DFT results

1. tetragonal ScPd₂Ni (No. 123), treated as non-magnetic: r2SCAN meta-GGA near-Fermi-level density of states (DOS, window half-width ≈ 0.4 eV) 0.874 states/eV per atom
2. orthorhombic NbWC₂ (No. 25), uniaxial strain ε = +1% along [100]: DFT (PBEsol) near-Fermi-level density of states (DOS, window half-width ≈ 0.4 eV) 0.525 states/eV per atom, E_strained − E_unstrained 2.344 meV/atom, stress along the uniaxial loading direction (positive for tension) 7.507 GPa
3. Cr3Mg4Al4 (Cm): r2SCAN meta-GGA near-Fermi-level density of states (DOS, window half-width ≈ 0.4 eV) 0.354 states/eV per atom, spin polarization near EF -23.56 %, largest atomic spin magnetic moment 3.831 Bohr magnetons
4. cubic LiS₂ (No. 205): WC near-Fermi-level density of states (DOS, window half-width ≈ 0.4 eV) 0.866 states/eV per atom
5. trigonal TiTa₃Si₂C₆ (No. 156): r2SCAN meta-GGA near-Fermi-level density of states (DOS, window half-width ≈ 0.4 eV) 0.235 states/eV per atom
6. Zr4In2AlGa (Cmmm), +2% biaxial strain in the (001) plane, other dimensions held: r2SCAN meta-GGA near-Fermi-level density of states (DOS, window half-width ≈ 0.4 eV) 0.626 states/eV per atom, E_strained − E_unstrained 12.38 meV/atom, average in-plane stress (tensile positive) 4.600 GPa
7. Sc5Ge3 (P63/mcm), +3% biaxial strain in the (0001) plane, other dimensions held: HSE06 hybrid DFT (remark: doubtful: the average over energy may be far from the value at the Fermi level itself, and can even change the other way) near-Fermi-level density of states (DOS, window half-width ≈ 0.4 eV) 0.455 states/eV per atom
8. monoclinic UIr (No. 14), uniaxial strain ε = +4.5% along [010]: HSE06 hybrid DFT near-Fermi-level density of states (DOS, window half-width ≈ 0.4 eV) 0.583 states/eV per atom, spin polarization near EF 22.15 %, largest atomic spin magnetic moment 1.850 Bohr magnetons [experiment: unstrained UIr (P21/c): ordered moment = 0.6 μB (for U)]
9. orthorhombic MoCo₃NiSi₇ (No. 25): DFT (PBEsol) near-Fermi-level density of states (DOS, window half-width ≈ 0.4 eV) 0.299 states/eV per atom
10. tetragonal Cu₉Ni₂Au (No. 123): DFT (PBEsol) near-Fermi-level density of states (DOS, window half-width ≈ 0.4 eV) 0.508 states/eV per atom
11. HfZrTi2Ni4Si4 (Cm), +2.4% uniaxial strain along [100], other dimensions held: r2SCAN meta-GGA near-Fermi-level density of states (DOS, window half-width ≈ 0.4 eV) 0.618 states/eV per atom
12. monoclinic Mn₂FePtNi₈ (No. 8), (100)-plane biaxial strain: -0.8%: r2SCAN meta-GGA near-Fermi-level density of states (DOS, window half-width ≈ 0.4 eV) 0.509 states/eV per atom, spin polarization near EF -34.77 %, largest atomic spin magnetic moment 3.669 Bohr magnetons, E_strained − E_unstrained 1.794 meV/atom, average in-plane stress (tensile positive) -3.092 GPa
13. hexagonal CoPd₅ (No. 189), 120° spin-spiral state: BLYP near-Fermi-level density of states (DOS, window half-width ≈ 0.4 eV) 1.670 states/eV per atom, largest atomic spin magnetic moment 2.250 Bohr magnetons, energy relative to the state initialized with parallel spins 77.47 meV per Co atom
14. SrRh2SiGe (Fmm2), I4mm order: DFT (PBEsol) near-Fermi-level density of states (DOS, window half-width ≈ 0.4 eV) 0.349 states/eV per atom
15. rhombohedral SrCa₃Hf₄Sb₈ (No. 166), under an applied pressure of 6 GPa: SG4 near-Fermi-level density of states (DOS, window half-width ≈ 0.4 eV) 0.251 states/eV per atom
16. CoPt3 (Pm-3m), spins parallel: AM05 near-Fermi-level density of states (DOS, window half-width ≈ 0.4 eV) 1.345 states/eV per atom, spin polarization near EF -42.61 %, largest atomic spin magnetic moment 1.875 Bohr magnetons [experiment: CoPt3 (Cu3Au type, Pm-3m): ordered moment = 1.64 μB (for Co, atomically ordered)]
17. tetragonal Sr₂PtAuAl₁₂ (No. 139): r²SCAN+SOC near-Fermi-level density of states (DOS, window half-width ≈ 0.4 eV) 0.231 states/eV per atom
18. orthorhombic BaAuAl (No. 62): rMS-RPBEl near-Fermi-level density of states (DOS, window half-width ≈ 0.4 eV) 0.569 states/eV per atom
19. tetragonal TaNbFe₄Pt₂ (No. 123), FM state: DFT (PBEsol) near-Fermi-level density of states (DOS, window half-width ≈ 0.4 eV) 0.886 states/eV per atom, spin polarization near EF -51.36 %, largest atomic spin magnetic moment 1.696 Bohr magnetons
20. triclinic C₁₂H₁₂Br₄CuN₂ (No. 2): DFT-LDA (remark: doubtful: a missing or small moment may come from starting with too little spin, or none) near-Fermi-level density of states (DOS, window half-width ≈ 0.4 eV) 0.096 states/eV per atom
21. MgVF6 (I4/mmm): DFT (PBEsol) near-Fermi-level density of states (DOS, window half-width ≈ 0.4 eV) 0.506 states/eV per atom, spin polarization near EF 99.79 %, largest atomic spin magnetic moment 0.963 Bohr magnetons
22. Nb5TaC3N3 (P3m1): EV93 near-Fermi-level density of states (DOS, window half-width ≈ 0.4 eV) 0.512 states/eV per atom
23. tetragonal HfZrAg (No. 129): DFT (PBEsol) near-Fermi-level density of states (DOS, window half-width ≈ 0.4 eV) 0.684 states/eV per atom, ΔE relative to the P4/mmm configuration 0.169 meV/atom
24. orthorhombic Mn₂CoSi₃ (No. 65): r2SCAN meta-GGA near-Fermi-level density of states (DOS, window half-width ≈ 0.4 eV) 0.361 states/eV per atom, largest atomic spin magnetic moment 2.208 Bohr magnetons